{"compound": "Zn3SSe2", "space_group": "P4/nmm", "method": "rev-vdW-DF2", "mean atomic volume [A^3/atom]": 21.4}
{"compound": "rock salt lead monoselenide", "space_group": "Fm-3m", "system": "-1.6% uniaxial strain along [110]", "experiment": "unstrained PbSe (Fm-3m): volume = 28.67 Å³/atom (298 K, diffraction)", "method": "DFT (LDA)", "mean atomic volume [A^3/atom]": 26.9}
{"compound": "ordered W0.75Mo0.25O3", "space_group": "Pmmm", "method": "CHGNet 0.3.0 (machine-learned potential)", "mean atomic volume [A^3/atom]": 14.4}
{"compound": "ScVPSb", "space_group": "P63mc", "system": "at 15 GPa", "method": "DFT (PBE)", "mean atomic volume [A^3/atom]": 16.7}
{"compound": "ordered Cd0.5Zn0.5Se", "space_group": "P3m1", "method": "DFT (PBEsol)", "mean atomic volume [A^3/atom]": 25.3}
{"compound": "Sr2PbSnO6", "space_group": "P4/mmm", "method": "DFT (r2SCAN)", "mean atomic volume [A^3/atom]": 14.4}
{"compound": "Pt2Si3", "space_group": "P63/mmc", "method": "DFT (PBE)", "mean atomic volume [A^3/atom]": 16.3}
{"compound": "cubic perovskite PbSnO3", "space_group": "Pm-3m", "system": "at 4 GPa", "experiment": "PbSnO3 (Fd-3m) at ambient pressure: volume = 15.39 Å³/atom (diffraction)", "method": "PET-OMat-S (machine-learned potential)", "mean atomic volume [A^3/atom]": 13.7}
{"compound": "ordered Ge0.5Si0.5O2", "space_group": "Ima2", "system": "at 3 GPa", "method": "rigid-ion Morse (force field)", "mean atomic volume [A^3/atom]": 16.1}
{"compound": "ordered Ru2Ge0.5Si0.5", "space_group": "P-6m2", "system": "at 6 GPa", "method": "DFT (PBEsol)", "mean atomic volume [A^3/atom]": 13.1}
{"compound": "Mo6Co7 mu phase", "system": "-0.8% biaxial strain in the (0001) plane", "experiment": "unstrained Mo6Co7 (R-3m): volume = 12.90 Å³/atom (diffraction)", "method": "DFT (PBEsol)", "mean atomic volume [A^3/atom]": 12.1}
{"compound": "Al2B2N3As", "space_group": "Pmm2", "method": "PET-OMat-S (machine-learned potential)", "mean atomic volume [A^3/atom]": 10.1}
{"compound": "HfZrTi2W8", "space_group": "P3m1", "method": "DFT (PBE)", "mean atomic volume [A^3/atom]": 18.0}
{"compound": "ordered W0.375Mo0.625N", "space_group": "P3m1", "method": "MACE-MPA-0 (machine-learned potential)", "mean atomic volume [A^3/atom]": 9.9}
{"compound": "δ-AuSn", "space_group": "P63/mmc", "system": "-1% uniaxial strain along [11-20]", "experiment": "unstrained AuSn (P63/mmc): volume = 22.35 Å³/atom (diffraction)", "method": "DFT (PBEsol)", "mean atomic volume [A^3/atom]": 22.5}
{"compound": "zinc-blende GaN", "space_group": "F-43m", "system": "+1.2% biaxial strain in the (001) plane", "experiment": "unstrained GaN (P63mc): volume = 11.52 Å³/atom (diffraction)", "method": "GFN1-xTB (tight binding)", "mean atomic volume [A^3/atom]": 13.1}
{"compound": "Zn3InAlO6", "space_group": "R3m", "system": "-2% biaxial strain in the (0001) plane", "method": "DFT (LDA)", "mean atomic volume [A^3/atom]": 10.9}
{"compound": "zinc blende gallium monophosphide", "space_group": "F-43m", "system": "-1% biaxial strain in the (110) plane", "experiment": "unstrained GaP (F-43m): volume = 20.24 Å³/atom (diffraction)", "method": "PET-OMAD-S (machine-learned potential)", "mean atomic volume [A^3/atom]": 19.8}
{"compound": "ordered BiSbSe1.5Te1.5", "space_group": "Cm", "system": "at 1.5 GPa", "method": "vdW-DF-C09", "mean atomic volume [A^3/atom]": 29.6}
{"compound": "CuAu-ordered Ga2PAs", "space_group": "P-4m2", "system": "+2% biaxial strain in the (100) plane", "method": "DFT (PBEsol)", "mean atomic volume [A^3/atom]": 22.0}
{"compound": "GaAsP2Se6", "space_group": "P21", "method": "PET-OMat-S (machine-learned potential)", "mean atomic volume [A^3/atom]": 27.7}
{"compound": "ZrRh", "space_group": "Pm-3m", "experiment": "volume = 17.89 Å³/atom (diffraction)", "method": "DFT (PBEsol)", "mean atomic volume [A^3/atom]": 17.2}
{"compound": "rammelsbergite (nickel diarsenide)", "space_group": "Pnnm", "experiment": "volume = 16.29 Å³/atom (diffraction)", "method": "DFT (PBE)", "mean atomic volume [A^3/atom]": 16.7}
{"compound": "MnIr3", "space_group": "Cmcm", "system": "-1% biaxial strain in the (001) plane", "method": "DFT (PBEsol)", "mean atomic volume [A^3/atom]": 13.2}
{"compound": "LaPd2Ga3", "space_group": "P6/mmm", "system": "+2.4% biaxial strain in the (10-10) plane", "experiment": "unstrained LaPd2Ga3 (P6/mmm): volume = 18.29 Å³/atom (diffraction)", "method": "CHGNet 0.3.0 (machine-learned potential)", "mean atomic volume [A^3/atom]": 19.0}
{"compound": "ordered Sn0.25Ge0.75S", "space_group": "C2/m", "method": "PET-OMat-S (machine-learned potential)", "mean atomic volume [A^3/atom]": 21.6}
{"compound": "TiPtNi", "space_group": "Imm2", "method": "PET-OMat-S (machine-learned potential)", "mean atomic volume [A^3/atom]": 14.0}
{"compound": "Al3B5N8", "space_group": "Imm2", "method": "optB88-vdW", "mean atomic volume [A^3/atom]": 10.5}
{"compound": "Ti4CrMoN6", "space_group": "C2/m", "method": "DFT (PBEsol)", "mean atomic volume [A^3/atom]": 9.2}
{"compound": "MoReSn2S8", "space_group": "P3m1", "method": "PBE+D3(BJ)", "mean atomic volume [A^3/atom]": 19.6}
{"compound": "Hf3ZrO8", "space_group": "P-42m", "method": "SevenNet-0+D3(BJ) (machine-learned potential)", "mean atomic volume [A^3/atom]": 11.1}
{"compound": "ordered MgS0.5Se0.5", "space_group": "R-3m", "method": "DFT (PBE)", "mean atomic volume [A^3/atom]": 19.3}